Relaxed structures from a DFT study of interstitial Mn in InSe (R3m)

They can include metastable forms and reference structures, such as a clean host or a free molecule. Learned potentials proposed many of the starting structures, and made any amorphous part.

A periodic cell (In24MnSe24, charge +2, atomic moments summing to 4.5 μB), relaxed in r2SCAN+rVV10 with forces of up to 0.18 eV/Å left:
49
Lattice="-8.0384 2.3205 -8.4174 -2.0096 -8.1217 -8.4174 -10.048 1.1602 8.4174" pbc="T T T"
In -10 -5.771 -14.074
Se -9.969 -3.48 -12.743
Se -12.003 -2.331 -9.779
Se -10.013 -5.785 -9.711
Se -6.004 -5.737 -9.61
Se -7.971 -2.33 -9.593
In -16.059 -4.672 -8.534
In -12.044 -4.63 -8.458
In -10.135 -1.105 -8.402
In -8.107 -4.686 -8.282
In -3.913 -4.682 -8.277
In -6.011 -1.04 -8.267
In -16.055 -4.816 -5.765
In -13.87 -1.051 -5.788
In -12.043 -4.627 -5.666
In -9.998 -1.156 -5.605
In -8.042 -4.647 -5.512
In -3.988 -4.64 -5.504
In -6.011 -1.135 -5.497
Se -16.031 -2.305 -4.792
Se -14.046 -5.78 -4.369
Se -12.036 -2.307 -4.381
Se -14.042 1.161 -4.384
Se -10.001 1.185 -4.395
Se -10.079 -5.825 -4.348
Se -6.009 -5.804 -4.295
Se -8.028 -2.311 -4.295
Se -3.968 -2.296 -4.31
Se -5.991 1.224 -4.326
Mn -16.053 -2.297 -2.324
Se -10.031 -1.129 -1.363
Se -6.007 -1.113 -1.358
Se -12.017 2.311 -1.354
Se -12.087 -4.631 -1.335
Se -8.028 -4.641 -1.314
Se -1.984 -1.143 -1.301
Se -16.088 2.291 -1.332
Se -14.084 -1.164 -1.163
In -10.06 -3.455 -0.118
In -5.987 -3.461 -0.141
In -12.021 -6.937 -0.029
In -4.015 -0.097 0.015
In -8.023 0 -0.044
In -11.909 0.075 0.017
In -10.176 -3.384 2.652
In -8.02 -0.001 2.749
In -12.026 0.008 2.817
In -3.992 0.041 2.811
Se -10.011 -1.168 4.052

A periodic cell (In24MnSe24, charge +2, atomic moments summing to 4.5 μB), relaxed in r2SCAN+rVV10 with forces of up to 0.21 eV/Å left:
49
Lattice="-8.0384 2.3205 -8.4174 -2.0096 -8.1217 -8.4174 -10.048 1.1602 8.4174" pbc="T T T"
In -10.054 -5.774 -14.069
Se -10.02 -3.491 -12.725
Se -12.058 -2.334 -9.775
Se -10.068 -5.797 -9.692
Se -6.055 -5.729 -9.606
Se -8.027 -2.344 -9.59
In -16.115 -4.683 -8.515
In -12.095 -4.628 -8.446
In -10.185 -1.104 -8.405
In -8.156 -4.697 -8.269
In -6.088 -1.049 -8.25
In -3.97 -4.7 -8.248
In -13.923 -1.056 -5.788
In -16.111 -4.822 -5.746
In -12.094 -4.626 -5.653
In -10.053 -1.158 -5.608
In -8.097 -4.656 -5.497
In -4.04 -4.648 -5.477
In -6.077 -1.141 -5.482
Se -16.079 -2.308 -4.779
Se -12.09 -2.303 -4.376
Se -14.085 1.154 -4.378
Se -10.055 1.181 -4.393
Se -14.097 -5.773 -4.35
Se -10.135 -5.831 -4.33
Se -6.064 -5.816 -4.28
Se -8.095 -2.319 -4.283
Se -4.027 -2.297 -4.298
Se -6.051 1.218 -4.314
Mn -16.053 -2.253 -2.31
Se -8.088 -4.652 -1.299
Se -12.14 -4.626 -1.318
Se -10.091 -1.13 -1.343
Se -6.069 -1.113 -1.349
Se -2.037 -1.144 -1.303
Se -16.142 2.283 -1.319
Se -12.069 2.307 -1.335
Se -14.127 -1.162 -1.109
In -10.112 -3.457 -0.099
In -6.044 -3.466 -0.139
In -12.078 -6.939 -0.025
In -4.069 -0.093 0.008
In -8.081 -0.009 -0.021
In -11.948 0.086 0.052
In -10.228 -3.39 2.672
In -12.075 0.01 2.849
In -8.074 -0.009 2.774
In -4.042 0.038 2.807
Se -10.062 -1.178 4.079

A periodic cell (In24MnSe24, charge +1, atomic moments summing to 3.8 μB), relaxed in r2SCAN+rVV10 with forces of up to 0.21 eV/Å left:
49
Lattice="-8.0384 2.3205 -8.4174 -2.0096 -8.1217 -8.4174 -10.048 1.1602 8.4174" pbc="T T T"
In -10.085 -5.826 -14.101
Se -10.062 -3.512 -12.842
Se -8.171 -2.391 -9.874
Se -10.085 -5.808 -9.72
Se -6.036 -5.801 -9.713
Se -12.102 -2.343 -9.697
In -8.066 -4.644 -8.474
In -10.071 -1.174 -8.481
In -16.119 -4.65 -8.443
In -12.081 -4.655 -8.416
In -14.095 -1.286 -8.348
In -5.994 -1.109 -6.122
In -8.003 -4.65 -5.679
In -10.055 -1.116 -5.687
In -16.061 -4.648 -5.639
In -12.041 -4.632 -5.634
In -4.046 -4.636 -5.639
In -14.055 -1.18 -5.576
In -12.052 2.329 -5.596
Se -14.055 -5.791 -4.358
Se -10.013 -5.749 -4.362
Se -16.083 -2.334 -4.355
Se -12.002 -2.316 -4.362
Se -7.994 -2.287 -4.44
Se -14.065 1.163 -4.365
Se -10.039 1.153 -4.353
Se -6.03 -5.793 -4.345
Se -6.042 1.254 -4.293
Se -3.801 -2.452 -4.147
Mn -5.821 -1.155 -3.57
Se -14.034 -1.183 -1.411
Se -16.092 2.439 -1.448
Se -12.084 -4.609 -1.259
Se -8.06 -4.635 -1.283
Se -2.019 -1.154 -1.299
Se -10.088 -1.145 -1.271
Se -12.084 2.319 -1.273
Se -6.051 -1.163 -1.05
In -16.158 0.021 -0.463
In -12.055 -6.955 -0.055
In -10.06 -3.465 0
In -14.103 -3.434 -0.019
In -12.124 0 -0.007
In -3.931 0.058 0.047
In -8.172 0.068 0.055
In -10.046 -3.482 2.777
In -12.065 0.007 2.8
In -8.042 0.032 2.827
Se -10.039 -1.162 4.052

A periodic cell (In24MnSe24, charge -1, atomic moments summing to 3.8 μB), relaxed in r2SCAN+rVV10 with forces of up to 0.18 eV/Å left:
49
Lattice="-8.0384 2.3205 -8.4174 -2.0096 -8.1217 -8.4174 -10.048 1.1602 8.4174" pbc="T T T"
In -10.106 -5.838 -14.042
Se -10.22 -3.588 -12.665
Se -6.027 -5.789 -9.737
Se -10.097 -5.745 -9.723
Se -12.234 -2.26 -9.713
Se -8.118 -2.321 -9.697
In -16.173 -4.58 -8.576
In -8.055 -4.655 -8.476
In -12.131 -4.566 -8.47
In -10.195 -1.182 -8.463
In -6.071 -1.208 -8.449
In -8.046 2.27 -8.407
In -16.113 -4.548 -5.756
In -12.056 -4.68 -5.689
In -8.056 -4.714 -5.703
In -4.018 -4.684 -5.697
In -13.885 -1.33 -5.724
In -10.119 -1.23 -5.671
In -5.992 -1.167 -5.663
In -18.201 -1.262 -5.453
Se -10.054 -5.926 -4.48
Se -6.029 -5.863 -4.479
Se -14.13 -5.804 -4.49
Se -8.026 -2.365 -4.447
Se -4.002 -2.357 -4.411
Se -14.075 1.079 -4.449
Se -10.111 1.096 -4.409
Se -6.008 1.17 -4.436
Se -16.017 -2.35 -4.349
Se -11.738 -2.597 -4.102
Mn -10.05 -3.427 -2.25
Se -8.033 -4.908 -1.878
Se -6.031 -1.074 -1.461
Se -10.086 -0.983 -1.436
Se -14.104 -1.173 -1.337
Se -2.023 -1.177 -1.299
Se -16.152 2.243 -1.321
Se -12.102 2.313 -1.291
Se -11.991 -4.665 -1.16
In -14.043 -3.481 -0.057
In -6.431 -3.408 -0.146
In -8.016 0.011 -0.11
In -4.059 -0.012 -0.088
In -12.114 -0.015 -0.047
In -9.346 -3.232 0.339
In -8.045 -0.168 2.676
In -4.063 -0.072 2.691
In -12.041 -0.038 2.737
Se -10.058 -1.141 4.076

A periodic cell (In24MnSe24, charge -1, atomic moments summing to 3.8 μB), relaxed in r2SCAN+rVV10 with forces of up to 0.18 eV/Å left:
49
Lattice="-8.0384 2.3205 -8.4174 -2.0096 -8.1217 -8.4174 -10.048 1.1602 8.4174" pbc="T T T"
In -10.04 -5.704 -14.057
Se -9.999 -3.383 -12.827
Se -10.04 -5.603 -9.89
Se -6.065 -5.787 -9.677
Se -12.022 -2.297 -9.736
Se -8.01 -2.282 -9.679
In -2.086 -8.024 -8.418
In -15.984 -4.558 -8.373
In -11.978 -4.58 -8.419
In -8.084 -4.625 -8.431
In -6.018 -1.197 -8.367
In -10.051 -1.139 -8.431
In -3.982 -4.595 -5.669
In -8.064 -4.653 -5.635
In -16.068 -4.631 -5.603
In -12.014 -4.614 -5.625
In -10.089 -1.123 -5.644
In -6.055 -1.131 -5.599
In -14.187 -1.041 -5.594
Se -14.041 -5.78 -4.383
Se -5.997 -5.721 -4.375
Se -12.097 -2.269 -4.394
Se -8.069 -2.293 -4.386
Se -4.011 -2.276 -4.405
Se -10.031 1.217 -4.406
Se -6.049 1.197 -4.373
Se -16.074 -2.375 -4.279
Se -10.033 -5.602 -4.207
Se -13.862 1.18 -4.028
Se -12.129 -4.637 -1.383
Se -10.085 -1.175 -1.4
Se -6.004 -1.153 -1.365
Se -7.999 -4.583 -1.206
Se -14.051 -1.134 -1.231
Se -2.052 -1.115 -1.242
Se -16.056 2.363 -1.153
Se -12.003 2.354 -1.214
In -8.062 0.185 -0.189
In -14.074 -3.49 -0.027
In -10.113 -3.461 -0.022
In -5.96 -3.404 0.036
In -11.973 -0.015 -0.006
In -4.108 0.012 0.019
In -8.049 -1.044 2.278
In -9.899 -3.366 2.775
In -11.983 0.019 2.794
In -4.079 0.054 2.824
Se -10.233 -1.15 4.381
Mn -8.038 0.089 4.673

A periodic cell (In24MnSe24, charge +1, atomic moments summing to 3.8 μB), relaxed in r2SCAN+rVV10 with forces of up to 0.22 eV/Å left:
49
Lattice="-8.0384 2.3205 -8.4174 -2.0096 -8.1217 -8.4174 -10.048 1.1602 8.4174" pbc="T T T"
In -10.046 -5.755 -13.993
Se -10.019 -3.423 -12.758
Se -10.055 -5.659 -9.854
Se -6.035 -5.783 -9.695
Se -12.08 -2.266 -9.662
Se -8.042 -2.295 -9.691
In -12.041 -4.609 -8.449
In -8.058 -4.635 -8.448
In -4.026 -4.636 -8.41
In -10.047 -1.132 -8.409
In -2.122 -8.035 -8.347
In -15.971 -4.554 -8.343
In -6.042 -1.265 -8.333
In -12.087 -4.643 -5.661
In -16.065 -4.599 -5.568
In -8.007 -4.637 -5.648
In -3.993 -4.611 -5.628
In -6.024 -1.158 -5.561
In -14.078 -1.124 -5.606
In -10.04 -1.144 -5.631
Se -6.005 -5.768 -4.352
Se -12.056 -2.331 -4.399
Se -3.973 -2.296 -4.351
Se -10.039 1.176 -4.356
Se -14.052 -5.782 -4.329
Se -10.045 -5.745 -4.33
Se -16.07 -2.278 -4.315
Se -8.049 -2.33 -4.346
Se -6.021 1.184 -4.344
Se -13.84 1.069 -4.137
Se -10.175 -1.204 -1.433
Se -5.99 -1.156 -1.385
Se -12.063 -4.62 -1.276
Se -8.034 -4.611 -1.261
Se -14.089 -1.156 -1.261
Se -2.032 -1.126 -1.254
Se -12.054 2.358 -1.278
Se -16.078 2.34 -1.029
In -8.114 0.051 -0.443
In -10.056 -3.446 -0.014
In -6.047 -3.406 0.012
In -12.067 0.02 -0.037
In -4.066 0.027 -0.001
In -8.056 0.028 2.321
In -10.017 -3.457 2.787
In -4.017 0.036 2.803
In -12.065 0.067 2.76
Se -10.073 -1.134 4.091
Mn -7.882 -0.049 4.867

A periodic cell (In24MnSe24, atomic moments summing to 4.4 μB), relaxed in r2SCAN+rVV10 with forces of up to 0.15 eV/Å left:
49
Lattice="-8.0384 2.3205 -8.4174 -2.0096 -8.1217 -8.4174 -10.048 1.1602 8.4174" pbc="T T T"
In -10.044 -5.759 -14.04
Se -10.076 -3.438 -12.793
Se -10.043 -5.505 -9.933
Se -6.046 -5.76 -9.693
Se -12.093 -2.215 -9.658
Se -8.03 -2.246 -9.682
In -2.087 -8.021 -8.396
In -8.068 -4.592 -8.445
In -15.979 -4.528 -8.363
In -11.999 -4.545 -8.433
In -10.056 -1.102 -8.406
In -6.033 -1.202 -8.344
In -12.005 -4.7 -5.65
In -4.021 -4.592 -5.658
In -8.04 -4.673 -5.647
In -16.066 -4.605 -5.59
In -10.051 -1.155 -5.623
In -6.049 -1.144 -5.571
In -14.051 -1.116 -5.549
Se -10.007 -5.873 -4.386
Se -14.045 -5.771 -4.359
Se -6.006 -5.747 -4.351
Se -12.018 -2.381 -4.368
Se -8.054 -2.341 -4.355
Se -3.996 -2.281 -4.386
Se -10.028 1.185 -4.383
Se -6.029 1.199 -4.353
Se -16.078 -2.298 -4.313
Se -13.762 1.078 -4.035
Se -10.127 -1.139 -1.437
Se -6.036 -1.092 -1.357
Se -12.049 -4.59 -1.284
Se -8.032 -4.544 -1.196
Se -14.075 -1.121 -1.239
Se -2.05 -1.088 -1.239
Se -12.019 2.4 -1.242
Se -16.053 2.365 -1.124
In -8.13 0.296 -0.282
In -14.075 -3.462 -0.015
In -10.064 -3.348 0.013
In -12.012 0.037 -0.038
In -4.103 0.049 0.005
In -6.043 -3.314 0.059
In -8.03 -1.006 2.148
In -10.04 -3.425 2.836
In -12.027 0.054 2.763
In -4.033 0.051 2.81
Se -10.24 -1.183 4.293
Mn -7.958 -0.154 4.721

A periodic cell (In24MnSe24, charge +1, atomic moments summing to 3.8 μB), relaxed in r2SCAN+rVV10 with forces of up to 0.16 eV/Å left:
49
Lattice="-8.0384 2.3205 -8.4174 -2.0096 -8.1217 -8.4174 -10.048 1.1602 8.4174" pbc="T T T"
In -10.033 -5.808 -13.99
Se -10.04 -3.481 -12.749
Se -10.053 -5.813 -9.712
Se -6.034 -5.825 -9.707
Se -12.057 -2.347 -9.699
Se -8.041 -2.344 -9.701
In -16.057 -4.668 -8.451
In -12.079 -4.682 -8.449
In -8.04 -4.666 -8.431
In -10.051 -1.314 -8.354
In -14.064 -1.175 -8.429
In -19.982 -4.596 -8.347
In -16.097 -4.667 -5.657
In -14.072 -1.171 -5.651
In -12.031 -4.662 -5.649
In -3.988 -4.668 -5.65
In -8.012 -4.641 -5.647
In -10.042 -1.197 -5.584
In -6.019 -1.148 -5.645
In -12.076 2.32 -5.587
Se -10.023 -5.799 -4.369
Se -6.006 -5.788 -4.362
Se -16.098 -2.337 -4.417
Se -12.074 -2.349 -4.366
Se -8.001 -2.336 -4.361
Se -14.095 1.145 -4.369
Se -10.05 1.143 -4.364
Se -14.061 -5.679 -4.265
Se -4.079 -2.378 -4.291
Se -6.007 1.141 -4.336
Se -14.172 -1.242 -1.427
Se -9.974 -1.217 -1.431
Se -12.06 2.388 -1.425
Se -12.049 -4.66 -1.281
Se -8.045 -4.653 -1.267
Se -6.036 -1.174 -1.285
Se -16.074 2.304 -1.284
Se -2.007 -1.181 -1.028
In -12.081 -0.032 -0.441
In -14.07 -3.496 -0.032
In -10.05 -3.464 -0.03
In -16.07 -0.026 -0.027
In -8.068 -0.015 -0.04
In -4.135 0.042 0.06
In -12.054 0.004 2.327
In -10.082 -3.493 2.763
In -8.039 0.023 2.759
Se -9.965 -1.206 4.123
Mn -12.051 0.033 4.873

A periodic cell (In24MnSe24, atomic moments summing to 4.5 μB), relaxed in r2SCAN+rVV10:
49
Lattice="-8.0384 2.3205 -8.4174 -2.0096 -8.1217 -8.4174 -10.048 1.1602 8.4174" pbc="T T T"
In -10.08 -5.83 -14.084
Se -10.096 -3.498 -12.811
Se -6.006 -6.097 -9.685
Se -10.06 -5.835 -9.737
Se -8.006 -2.448 -9.745
Se -12.103 -2.28 -9.651
In -9.97 -1.123 -8.565
In -7.952 -4.81 -8.516
In -4.102 -4.771 -8.472
In -16.046 -4.666 -8.424
In -12.042 -4.656 -8.446
In -13.97 -1.048 -8.182
In -6.007 -1.098 -5.806
In -10.202 -0.971 -5.808
In -8.009 -4.731 -5.742
In -4.103 -4.722 -5.68
In -12.033 -4.613 -5.668
In -16.06 -4.62 -5.634
In -18.097 -1.181 -5.605
In -14.067 -1.078 -5.427
Se -8.091 -2.296 -4.643
Se -14.03 -5.774 -4.384
Se -10.03 -5.795 -4.415
Se -11.987 -2.305 -4.383
Se -4.064 -2.301 -4.441
Se -6.019 1.143 -4.419
Se -16.103 -2.349 -4.3
Se -10.001 1.131 -4.318
Se -13.968 1.275 -4.336
Se -6.077 -5.397 -4.054
Mn -6.383 -3.181 -2.914
Se -1.81 -1.222 -1.544
Se -6.163 -1.218 -1.39
Se -12.045 -4.665 -1.274
Se -14.06 -1.254 -1.331
Se -10.101 -1.189 -1.295
Se -16.022 2.342 -1.329
Se -12.045 2.294 -1.282
Se -7.982 -4.564 -1.159
In -16.06 -0.023 -0.156
In -18.081 3.43 -0.05
In -10.095 -3.471 0.034
In -3.893 -0.483 0.042
In -12.108 -0.045 -0.019
In -8.124 -0.016 -0.016
In -12.019 0.031 2.777
In -7.969 -0.027 2.783
In -3.859 0.29 2.783
Se -10.019 -1.159 4.034

A periodic cell (In64MnSe64, charge +1, atomic moments summing to 4 μB), relaxed in r2SCAN+rVV10:
129
Lattice="-16.0767 0 0 -8.0384 -13.9229 0 -8.0384 -4.641 16.8348" pbc="T T T"
In -20.17 -13.898 0.01
In -16.01 -13.892 0.005
In -14.105 -3.434 0.001
In -6.002 -3.438 -0.001
In -10.034 -3.499 0.354
In -22.107 -10.443 2.744
In -14.062 -10.439 2.744
In -24.116 -13.92 2.761
In -20.11 -13.918 2.799
In -16.057 -13.914 2.796
In -12.051 -13.919 2.759
In -18.087 -10.436 2.767
In -10.048 -10.438 2.76
In -20.094 -6.956 2.768
In -16.078 -6.956 2.768
In -12.053 -6.952 2.777
In -8.036 -6.959 2.779
In -18.086 -3.474 2.757
In -14.074 -3.47 2.793
In -6.021 -3.475 2.789
In -10.041 -3.488 3.101
Se -20.103 -11.591 4.036
Se -16.068 -11.585 4.035
Se -12.058 -11.598 4.025
Se -8.038 -11.599 4.024
Se -18.087 -8.119 4.038
Se -14.064 -8.125 4.023
Se -10.048 -8.118 4.04
Se -6.028 -8.131 4.028
Se -16.086 -4.638 4.038
Se -4.01 -4.638 4.04
Se -2.009 -1.156 4.029
Se -18.084 -15.001 4.12
Se -12.128 -4.677 4.135
Se -7.961 -4.685 4.14
Se -14.081 -1.158 4.059
Se -6.012 -1.16 4.052
Se -20.182 -13.954 7.035
Se -15.99 -13.951 7.029
Se -24.127 -13.92 7.147
Se -12.044 -13.92 7.145
Se -18.078 -10.568 7.109
Se -22.124 -10.458 7.118
Se -14.039 -10.455 7.12
Se -10.044 -10.438 7.147
Se -20.108 -6.989 7.103
Se -16.065 -6.995 7.097
Se -18.085 -3.443 7.093
Se -12.056 -6.962 7.162
Se -8.041 -6.965 7.156
Se -14.08 -3.501 7.16
Se -10.047 -3.474 7.154
Se -6.02 -3.49 7.154
In -20.061 -9.346 8.319
In -16.098 -9.344 8.329
In -18.081 -5.787 8.28
In -28.127 -16.238 8.409
In -24.119 -16.236 8.412
In -20.103 -16.207 8.399
In -16.07 -16.2 8.402
In -18.084 -12.964 8.381
In -22.098 -12.775 8.405
In -14.071 -12.774 8.401
In -10.046 -12.758 8.42
In -24.107 -9.288 8.417
In -12.053 -9.286 8.419
In -22.089 -5.812 8.396
In -14.088 -5.822 8.408
In -10.047 -5.791 8.423
In -20.094 -9.323 11.093
In -16.057 -9.291 11.107
In -18.073 -5.709 11.05
In -28.131 -16.224 11.198
In -24.115 -16.222 11.203
In -20.081 -16.196 11.188
In -16.095 -16.18 11.191
In -22.083 -12.764 11.199
In -14.098 -12.758 11.193
In -26.128 -12.745 11.204
In -18.115 -12.67 11.194
In -24.102 -9.278 11.203
In -12.053 -9.278 11.204
In -10.05 -5.783 11.212
In -22.188 -5.722 11.186
In -14.009 -5.74 11.202
Se -20.045 -6.952 12.356
Se -16.139 -6.955 12.402
Se -24.114 -13.904 12.472
Se -20.099 -13.92 12.495
Se -16.1 -13.893 12.48
Se -12.072 -13.905 12.468
Se -22.069 -10.424 12.458
Se -14.089 -10.422 12.457
Se -10.04 -10.425 12.485
Se -12.061 -6.955 12.489
Se -8.035 -6.955 12.487
Se -18.086 -3.489 12.467
Se -14.065 -3.458 12.48
Se -10.047 -3.459 12.463
Se -6.033 -3.451 12.48
Se -18.075 -10.165 12.584
Mn -18.166 -7.966 13.963
Se -28.127 -16.259 15.53
Se -24.126 -16.25 15.529
Se -20.096 -16.24 15.521
Se -16.083 -16.24 15.518
Se -26.13 -12.756 15.536
Se -18.086 -12.764 15.512
Se -22.102 -12.734 15.528
Se -14.076 -12.744 15.529
Se -24.103 -9.277 15.537
Se -12.078 -9.277 15.537
Se -22.114 -5.793 15.518
Se -14.061 -5.794 15.524
Se -10.049 -5.801 15.527
Se -20.005 -9.198 15.658
Se -16.162 -9.213 15.653
Se -18.087 -5.895 15.708
In -20.081 -18.549 16.805
In -16.094 -18.548 16.806
In -26.128 -15.075 16.814
In -22.103 -15.072 16.787
In -18.088 -15.092 16.803
In -14.072 -15.08 16.788
In -24.121 -11.597 16.817
In -20.075 -11.64 16.815
In -16.092 -11.637 16.817
In -12.061 -11.598 16.817
In -10.052 -8.118 16.803

A periodic cell (In64MnSe64, atomic moments summing to 4.5 μB), relaxed in r2SCAN+rVV10:
129
Lattice="-16.0767 0 0 -8.0384 -13.9229 0 -8.0384 -4.641 16.8348" pbc="T T T"
In -20.009 -13.874 0.022
In -10.05 -10.446 0.017
In -6.041 -10.443 0.011
In -12.07 -6.96 0.007
In -8.065 -6.975 0.025
In -4.049 -6.971 0.033
In -10.062 -3.495 -0.001
In -6.051 -3.496 0.026
In -12.167 -13.862 0.064
In -16.085 -7.085 0.058
In -24.119 -13.85 0.187
In -14.004 -3.523 0.181
In -2.107 -3.533 0.204
In -20.122 -13.933 2.821
In -16.09 -13.927 2.778
In -14.091 -10.451 2.788
In -10.082 -10.453 2.804
In -22.132 -10.45 2.804
In -18.101 -10.447 2.78
In -20.13 -6.969 2.826
In -12.095 -6.979 2.794
In -8.076 -6.98 2.809
In -10.078 -3.497 2.791
In -6.058 -3.495 2.819
In -12.072 -13.937 2.861
In -16.104 -6.971 2.857
In -24.143 -13.916 2.961
In -18.136 -3.503 2.979
In -14.08 -3.502 2.954
Se -10.061 -1.171 4.05
Se -20.11 -11.607 4.058
Se -16.101 -11.615 4.053
Se -12.091 -11.606 4.08
Se -8.068 -11.563 4.124
Se -18.12 -8.144 4.079
Se -14.093 -8.145 4.081
Se -10.099 -8.14 4.063
Se -6.062 -8.138 4.08
Se -12.044 -4.682 4.117
Se -8.075 -4.654 4.068
Se -4.09 -4.674 4.148
Se -6.064 -1.171 4.077
Se -16.099 -4.678 4.169
Se -14.061 -1.155 4.153
Se -2.05 -1.159 4.181
Se -8.271 -7.088 6.918
Se -22.117 -10.474 7.137
Se -10.154 -10.525 7.128
Se -20.159 -6.986 7.116
Se -12.213 -7.002 7.135
Se -10.083 -3.471 7.129
Se -6.063 -3.498 7.125
Se -12.1 -13.977 7.187
Se -24.147 -13.938 7.215
Se -20.116 -13.933 7.19
Se -16.108 -13.934 7.187
Se -18.113 -10.452 7.206
Se -14.144 -10.46 7.211
Se -16.229 -6.92 7.24
Se -14.1 -3.503 7.223
Se -18.126 -3.491 7.265
In -8.118 -9.325 8.295
In -10.145 -5.844 8.29
In -12.109 -9.304 8.429
In -20.141 -9.245 8.429
In -6.311 -5.948 8.369
In -8.035 -2.367 8.418
In -12.067 -2.335 8.45
In -24.145 -16.257 8.495
In -22.124 -12.761 8.45
In -18.101 -12.769 8.463
In -14.087 -12.798 8.454
In -10.117 -12.808 8.458
In -16.136 -9.237 8.472
In -14.183 -5.838 8.473
In -20.184 -2.409 8.54
In -18.337 -5.769 8.617
In -20.978 -5.197 10.649
In -24.096 -9.311 11.076
In -10.06 -5.771 11.07
In -16.004 -16.282 11.208
In -20.068 -16.24 11.235
In -18.056 -12.752 11.245
In -14.047 -12.771 11.245
In -26.11 -12.727 11.249
In -22.086 -12.741 11.235
In -12.04 -9.276 11.218
In -20.082 -9.197 11.222
In -24.091 -16.233 11.274
In -28.107 -16.119 11.326
In -16.058 -9.263 11.265
In -14.022 -5.816 11.264
In -17.884 -5.887 11.374
Se -7.795 -6.826 11.959
Se -24.094 -13.891 12.515
Se -20.081 -13.916 12.504
Se -16.062 -13.948 12.498
Se -22.12 -10.396 12.457
Se -18.092 -10.431 12.501
Se -14.037 -10.447 12.504
Se -9.992 -10.377 12.48
Se -11.954 -6.955 12.484
Se -18.049 -3.465 12.529
Se -14.028 -3.48 12.52
Se -10.014 -3.521 12.456
Se -5.994 -3.471 12.512
Se -12.022 -13.795 12.611
Se -20.032 -6.951 12.551
Se -15.878 -7.035 12.688
Mn -24.165 -6.991 14.359
Se -28.152 -16.244 15.545
Se -18.093 -5.817 15.544
Se -20.092 -16.251 15.556
Se -16.086 -16.284 15.589
Se -24.115 -16.244 15.55
Se -26.144 -12.751 15.569
Se -22.117 -12.76 15.55
Se -18.105 -12.775 15.571
Se -14.089 -12.766 15.579
Se -20.14 -9.271 15.571
Se -16.089 -9.301 15.578
Se -12.054 -9.282 15.6
Se -14.06 -5.818 15.566
Se -24.141 -9.224 15.716
Se -22.179 -5.843 15.687
Se -10.008 -5.848 15.717
In -26.13 -15.092 16.823
In -22.111 -15.087 16.83
In -16.085 -4.641 16.822

A periodic cell (In64MnSe64, charge +2, atomic moments summing to 4.6 μB), relaxed in r2SCAN+rVV10:
129
Lattice="-16.0767 0 0 -8.0384 -13.9229 0 -8.0384 -4.641 16.8348" pbc="T T T"
In -6.036 -3.49 0.339
In -24.114 -13.92 2.749
In -20.101 -13.92 2.75
In -22.107 -10.445 2.749
In -18.094 -10.444 2.735
In -14.069 -10.44 2.749
In -10.044 -10.441 2.734
In -16.077 -6.961 2.749
In -12.058 -6.96 2.748
In -14.067 -3.475 2.734
In -16.082 -13.924 2.768
In -12.056 -13.925 2.769
In -20.101 -6.962 2.766
In -8.036 -6.958 2.767
In -18.09 -3.477 2.77
In -10.046 -3.477 2.769
In -6.026 -3.479 3.092
Se -20.099 -11.602 4.017
Se -16.085 -11.598 4.013
Se -12.052 -11.6 4.012
Se -8.042 -11.602 4.014
Se -18.088 -8.13 4.012
Se -14.068 -8.121 4.021
Se -10.049 -8.127 4.013
Se -6.032 -8.125 4.029
Se -16.073 -4.637 4.012
Se -12.064 -4.637 4.013
Se -14.069 -1.162 4.015
Se -10.054 -1.159 4.031
Se -2.009 -1.159 4.031
Se -14.072 -15 4.117
Se -20.027 -4.686 4.12
Se -8.108 -4.68 4.119
Se -24.116 -13.929 7.115
Se -20.097 -13.929 7.118
Se -16.08 -13.93 7.147
Se -12.057 -13.93 7.145
Se -18.121 -10.468 7.075
Se -14.068 -10.472 7.056
Se -10.018 -10.467 7.078
Se -22.106 -10.449 7.117
Se -20.101 -6.971 7.144
Se -16.098 -6.957 7.056
Se -12.041 -6.958 7.056
Se -8.039 -6.971 7.145
Se -18.088 -3.483 7.142
Se -10.052 -3.484 7.145
Se -6.031 -3.488 7.146
Se -14.069 -3.449 7.076
In -16.093 -9.297 8.268
In -12.044 -9.296 8.271
In -14.068 -5.789 8.269
In -26.112 -12.764 8.393
In -22.107 -12.768 8.387
In -18.1 -12.763 8.395
In -14.067 -12.753 8.385
In -24.112 -9.301 8.394
In -20.099 -9.301 8.395
In -22.107 -5.808 8.416
In -18.076 -5.813 8.38
In -10.062 -5.814 8.382
In -20.095 -2.326 8.415
In -16.068 -2.317 8.393
In -12.069 -2.316 8.395
In -8.04 -2.326 8.416
In -16.134 -9.318 11.042
In -12.001 -9.317 11.045
In -14.067 -5.734 11.042
In -28.137 -16.246 11.205
In -24.108 -16.237 11.183
In -20.102 -16.237 11.185
In -16.071 -16.245 11.206
In -26.114 -12.763 11.182
In -22.103 -12.763 11.177
In -18.097 -12.763 11.184
In -14.065 -12.833 11.187
In -24.111 -9.292 11.183
In -20.1 -9.293 11.184
In -22.104 -5.798 11.205
In -18.154 -5.76 11.18
In -9.978 -5.762 11.181
Se -18.064 -10.431 12.449
Se -14.069 -10.355 12.38
Se -10.071 -10.432 12.449
Se -16.005 -7.007 12.372
Se -12.13 -7.005 12.373
Se -24.112 -13.924 12.461
Se -20.099 -13.925 12.465
Se -16.084 -13.915 12.476
Se -12.049 -13.916 12.477
Se -22.106 -10.447 12.465
Se -20.091 -6.975 12.476
Se -8.041 -6.974 12.476
Se -18.074 -3.48 12.477
Se -14.068 -3.51 12.451
Se -10.059 -3.48 12.477
Se -6.028 -3.483 12.483
Mn -14.068 -8.101 13.952
Se -24.11 -16.261 15.517
Se -20.112 -16.26 15.515
Se -28.14 -16.247 15.512
Se -16.081 -16.249 15.51
Se -26.138 -12.75 15.516
Se -22.111 -12.767 15.518
Se -18.085 -12.752 15.516
Se -14.072 -12.778 15.497
Se -24.138 -9.289 15.515
Se -20.085 -9.288 15.517
Se -22.112 -5.804 15.51
Se -18.103 -5.798 15.499
Se -10.044 -5.802 15.501
Se -15.983 -9.226 15.63
Se -12.168 -9.223 15.629
Se -14.072 -5.927 15.636
In -26.129 -15.085 16.781
In -22.109 -15.082 16.799
In -18.089 -15.086 16.779
In -14.072 -15.103 16.792
In -16.061 -11.657 16.805
In -12.082 -11.656 16.804
In -24.116 -11.607 16.799
In -20.104 -11.608 16.798
In -22.111 -8.123 16.779
In -18.125 -8.081 16.808
In -10.018 -8.084 16.809
In -20.117 -4.635 16.794
In -16.138 -4.634 16.806
In -12.005 -4.632 16.808
In -8.028 -4.636 16.793
